Simulation summary

With optB88-vdW, we obtain for a (11-20)-oriented surface of Zr2AlN (space group R-3m, rhombohedral) (9.6 Å thick layer) an electronic DOS in a window of about ±0.2 eV centered on the Fermi energy of 0.478 states/eV per atom.
Calculations on Ge_As in K2NaInAs2 (space group C2/c, monoclinic) (site fraction 1/8) with AK13 yield a total magnetic moment per cell of 1 μB and a largest single-site spin moment (m_max) of 0.310 μB.
With GGA-PBEsol, we obtain for Pt2Co4NiIr3Al10 (space group Cm, monoclinic) a net spin moment of 0.07 μB/atom.
With GGA-PBEsol, we obtain for a (001)-oriented surface of Sc2IrO6 (space group P42/mnm, tetragonal) (4.7 Å thick layer) a workfunction of 3.47 eV.
With HSE, we obtain for a (001)-oriented surface of Pd2Au2Ag3 (space group C2/m, monoclinic) (12.5 Å thick layer) a calculated bandgap of 0.00 eV.
Calculations on Nb4SeS (space group Imma) with r2SCAN+D3(BJ) yield an electronic DOS in a window of about ±0.4 eV centered on the Fermi energy of 0.562 states/eV per atom and an E_mix (ref. Nb2Se and Nb2S, both P4/nmm) of 6.926 meV per atom.
With HSE, we obtain for Au4Cu4Ge (space group I4/mmm, tetragonal) an electronic DOS in a window of about ±0.4 eV centered on the Fermi energy of 0.232 states/eV per atom.
With GGA-PBEsol, we obtain for TaNb10 (space group C2/m, monoclinic) a calculated bandgap of 0.00 eV.
With r²SCAN, we obtain for a (100)-oriented surface of ZnIn2GeN4 (space group I-42m, tetragonal) (7.1 Å thick layer) a workfunction of 5.88 eV.
Calculations on a (110)-oriented surface of Hf5Zn (space group P4/mmm, tetragonal) (8.9 Å thick layer) with r2SCAN+D3(BJ) yield a surface formation energy of 2.08 J m-2.
Calculations on WTe2 (space group P-6m2, hexagonal) with rVV10 yield a calculated bandgap of 0.86 eV. Experiment gives WTe2 (1T', 6-layer polytype) a band gap of 0.06 eV (quantum spin Hall monolayer on bilayer graphene/6H-SiC, ARPES).
Calculations on Sb2Te3 (space group C2/m, monoclinic) with PET-OMat-S+D3(BJ) (machine-learned potential) yield a Hill-averaged shear modulus G_H of 15.33 GPa, an E_Hill of 38.05 GPa and a Poisson's ratio (Voigt–Reuss–Hill average) of 0.241. As measured, Sb2Te3 (R-3m) has a shear modulus of 18 GPa (polycrystal, 300 K, resonant ultrasound) and a Young's modulus of 45 GPa (polycrystal, 300 K, resonant ultrasound).
With r²SCAN, we obtain for Vac_Pt (q = 0) in BaPt2Au3 (space group P6/mmm, hexagonal) (supercell size: 36 atoms) an electronic DOS in a window of about ±0.4 eV centered on the Fermi energy of 0.366 states/eV per atom.
With HSE, we obtain for O_i (q = 0) in MgRuAs (space group Pnma, orthorhombic) (24-atom supercell, referenced to the pure elements) (remark: doubtful: it includes the strain energy of another functional's geometry) an E_f of -1.42 eV.
Calculations on B2PSb (space group R3m, rhombohedral) with HSE yield a calculated bandgap of 0.90 eV.
Calculations on S_Se (q = 0) in SrCaSSe (space group R3m, rhombohedral) (28-atom supercell, referenced to the pure elements) with HSE (remark: doubtful: it includes the strain energy of another functional's geometry) yield an E_f of -0.17 eV.
With LDA, we obtain for Cr substituting for In (site 1 of 2) in epsilon-InSe (space group P-6m2) (25% Cr) (remark: doubtful) a total magnetic moment per cell of 0.000 μB and a largest single-site spin moment (m_max) of 0.000 μB.
Calculations on As substituting for Ge (site 2 of 2) in SnGe2Si5 (space group Pmm2) (1 in 8) with MACE-MPA-0 (machine-learned potential) yield a substitution energy E_sub of 0.10 eV.
Calculations on Zn_Ag in BaCaAg2As2 (space group P-3m1, trigonal) (site fraction 1/8) with MACE-MPA-0 (machine-learned potential) yield a substitution energy E_sub of 0.02 eV.
With r²SCAN, we obtain for Hf_Ni in wolframite-type NiMoO4 (site fraction 1/4) (remark: not the ground state; doubtful) a substitution energy E_sub of -5.63 eV.
Calculations on a neutral Ir vacancy (next to 6 La and 1 Rh) in La6RuIr2Rh (space group R3) (30-atom cell, from the pure elements) with MACE-MPA-0 (machine-learned potential) yield an E_f of 1.41 eV.
Calculations on Zr_Sc (site 3 of 3) in Sc3InN4 (space group Cmmm, orthorhombic) (site fraction 1/12) with r2SCAN+D3(BJ)-ATM yield a substitution energy E_sub of 0.42 eV.
With PET-OMat-S (machine-learned potential), we obtain for TiNi2Si3 (space group I4/mmm, tetragonal) an average volume per atom of 13.5 Å³/atom.
Calculations on Vac_Se (q = 0) in YScCSe (space group P63mc, hexagonal) (32-atom supercell, referenced to the pure elements) with r2SCAN+SOC (remark: doubtful: it includes the strain energy of another functional's geometry) yield an E_f of 4.25 eV.
With HSE, we obtain for Nb4SnC2S (space group P-6m2) an electronic DOS in a window of about ±0.4 eV centered on the Fermi energy of 0.363 states/eV per atom.
With GGA-PBEsol, we obtain for YHfP2 (space group R-3m, rhombohedral) (remark: without LO-TO splitting) a top zone-centre optical mode of 352 1/cm.
Calculations on Al2PN (space group Cm, monoclinic) with r²SCAN yield a lattice parameter a of 6.056 Å, a unit cell dimension b of 10.36 Å, a cell length c of 5.588 Å, a density ρ of 2.812 g cm⁻³, an average nearest-neighbor distance of 2.019 Å and a conventional unit cell angle β of 90.14 degrees.
Calculations on a (010)-oriented surface of Tl2HgSe2 (space group Pbam, orthorhombic) (22.8 Å thick layer) with rev-vdW-DF2 (remark: doubtful: it includes the strain energy of another functional's geometry) yield a surface formation energy of 0.37 J m-2.
With MS-PBEl, we obtain for YIrSi3 (space group I4mm, tetragonal) (remark: doubtful: it includes the strain energy of another functional's geometry) a formation energy from the elements of -0.73 eV/atom.
With r²SCAN, we obtain for Bi_Si in Hf2IrSi2 (space group C2/m, monoclinic) (site fraction 1/12) an electronic DOS in a window of about ±0.4 eV centered on the Fermi energy of 0.331 states/eV per atom.
Calculations on ZrTi4 (space group C2/m, monoclinic) with LDA yield an electronic DOS in a window of about ±0.4 eV centered on the Fermi energy of 1.617 states/eV per atom.
With PET-OMAD-S (machine-learned potential), we obtain for Au substituting for Ge in Ti5Ge3 (space group P63/mcm) (1 in 12) a substitution energy E_sub of 1.41 eV.